## Au3 Cu1 Mn2 in P4/mmm
LDA (VWN) results
net magnetic moment: 0.00 μB per atom

## Mo1 Nb1 Se1 Te3 in P3m1, -1.5% biaxial strain in the (0001) plane
r2SCAN meta-GGA results
net magnetic moment: 0.14 μB per atom

## Ga3 Ge1 Ti4 Y4 in I4mm
DFT (PBEsol) results
remark: doubtful
net magnetic moment: 0.03 μB per atom

## ordered CoNiGe0.5Si0.5 in P4mm
DFT (PBEsol) results
net magnetic moment: 0.12 μB per atom

## Ni1 O3 Si1 in R-3
HSEsol results
net magnetic moment: 0.40 μB per atom

## CrHfAs2 in P-3m1
HSE06 hybrid DFT results
net magnetic moment: 0.00 μB per atom

## Ca2RuZnO6 in I4/m
HSE06 hybrid DFT results
net magnetic moment: 0.20 μB per atom

## Fe1 Pd5 in P-62m
rSCAN results
net magnetic moment: 0.82 μB per atom

## Ca4 Cd1 Cu1 O6 in C2/m
r2SCAN meta-GGA results
net magnetic moment: 0.08 μB per atom

## ErSF in P4/nmm
HSE06 hybrid DFT results
remark: not the ground state
net magnetic moment: 1.00 μB per atom

## CrSiTe3 in R-3
HSE06+D3(BJ) results
net magnetic moment: 0.60 μB per atom
experiment: saturation moment per atom = 0.56 μB (single crystal, 2 K, vibrating sample magnetometry)

## Ce1 Sc1 Si1 in I4/mmm, -1% biaxial strain in the (001) plane
r2SCAN+SOC results
net magnetic moment: 0.62 μB per atom